First-principles data

B3 BeSe; r2SCAN0; lattice constant a 5.146 Å [lab value: a = 5.11 Å (zincblende)]
Co3S4 in Fd-3m; optB88-vdW; volume 15 Å³ per atom [lab value: volume = 14.91 Å³/atom (diffraction)]
NaMgF3 in Pnma; AM05; lattice constant a 5.540 Å; lattice constant b 7.727 Å; lattice constant c 5.400 Å [lab value: a = 5.483, b = 7.647, c = 5.342 Å (175 K, diffraction, on the paper's own axes)]
GdSi in Pnma, No. 62; DFT (LDA); energy of formation -0.9 eV per atom
orthorhombic GaLaO3 in Pnma, No. 62; PBE0; calculated band gap 6.2 eV [lab value: band gap = 4.4 eV]
WZnBa2O6 in Fm-3m, No. 225; RPBE; energy of formation -2.3 eV per atom
Ga3Fe in P4_2/mnm, No. 136, at the r2SCAN geometry; r2SCANh; calculated least direct gap 1.52 eV
C14 Cr2Ti in P6_3/mmc, No. 194; PBE0; net moment 0.1 μB per atom
CoPt3 in Pm-3m; MS2; net moment 0.7 μB per atom [lab value: saturation moment per atom = 0.7 μB]
β-SeCl4; optB88-vdW; calculated band gap 2.7 eV
Au in Fm-3m, No. 225; PBE0; volume 18 Å³ per atom [lab value: volume = 16.96 Å³/atom (diffraction)]
AlB2-type TaB2 in P6/mmm; optB88-vdW; volume 9 Å³ per atom [lab value: volume = 8.93 Å³/atom (diffraction)]
In2BP3O12 in P6_3/m, No. 176; DFT-PBEsol; calculated least direct gap 4.07 eV
CdCl2-type NiCl2; HSE06+D3 (remark: D3 may have made this false; of the electrons alone, at long wavelengths); refractive index 1.90; birefringence 0.225
ZnBa2Si2O7 in C2/c, No. 15; revPBE; calculated band gap 4.1 eV
rutile MnF2 in P4_2/mnm, No. 136; rev-vdW-DF2; bulk modulus 90 GPa [lab value: bulk modulus = 89.1 GPa (rutile, 293 K, isothermal, Hill average of single-crystal constants, pulse ultrasonic)]